Calculations on LuWO₄ (P2/c, No. 13) with vdW-DF-cx yield a D(E) averaged from about 0.4 eV below to about 0.4 eV above EF of 0.434 states/eV per atom.

With r²SCAN, we obtain for a W_Ti center in TiCuAl₆ (P4/mmm, No. 123) (1 in every 4 substituted) an a-axis length of 3.885 angstrom, a unit cell dimension c of 7.979 angstrom, a mean dopant-site bond length (CN = 12) of 2.769 angstrom and a change in average atomic volume of -0.467 %.

Calculations on the (101) surface of BaMn2Ge2 (I4/mmm) (7.7 Å film) with HISS yield a D(E) averaged from about 0.2 eV below to about 0.2 eV above EF of 0.353 states/eV per atom, a spin polarisation in the vicinity of the Fermi level of 27.02 % and a highest spin magnetic moment among all atomic sites of 3.784 μ_B.

Measurements on bulk SrTe (Fm-3m) find a smallest direct gap of 3.6 eV (optical spectroscopy). Calculations on the (10-10) surface of SrTe (P63/mmc) (4.0 Å film) with HISS+SOC yield a calculated smallest direct gap of 2.595 eV.

With DD-r2SCANH, we obtain for Sb substituting for P (site 2 of 5) in BeP2 (C2/c) (6.25% Sb) a calculated largest eigenvalue gap in the neighborhood of the Fermi level of 1.514 eV and a calculated ε(lowest unoccupied) − ε(highest occupied) of 1.514 eV.

Calculations on a (10-11) slab of Pd₂Ni₂Zn₃ (R-3m, No. 166) (10.5 Å slab) with TM (remark: doubtful: it includes the strain energy of another functional's geometry) yield an E_surf of 2.0 J/m^2.

Calculations on a neutral V_Cu center (10-fold site) in YNi₄Cu₈ (C2/m, No. 12) (26-atom supercell) with r²SCAN yield a mean radial displacement of the defect's first coordination shell (positive outward) of -0.012 angstrom and a max. displacement of host atoms of 0.081 angstrom.

Calculations on a neutral Nb-on-Ta antisite (site 1 of 2) in HfTa2Nb5N8 (P1) (32-atom cell) with GAM yield a D(E) averaged from about 0.4 eV below to about 0.4 eV above EF of 0.263 states/eV per atom.

With HSE, we obtain for the (110) surface of PtAg (P4/nmm) (7.9 Å film) an electron work function of 4.8 eV.

Calculations on a neutral V_Y center (site 3 of 4) in Y₄MnGe₈ (Pmm2, No. 25) (26-atom supercell) with GGA-PBEsol yield a D(E) averaged from about 0.4 eV below to about 0.4 eV above EF of 0.564 states/eV per atom, a spin polarisation in the vicinity of the Fermi level of -7.47 %, a total spin moment ms of the cell of 4.182 μ_B and a highest spin magnetic moment among all atomic sites of 1.893 μ_B.

Calculations on Ag₂CdO₄ (I4₁/a, No. 88) with WC yield a calculated energy band gap of 0.9 eV.

With BEEF-vdW, we obtain for Br substituting for O (site 2 of 6) in Sc3ZrO6 (P21/m) (1 in 24) a D(E) averaged from about 0.4 eV below to about 0.4 eV above EF of 0.130 states/eV per atom.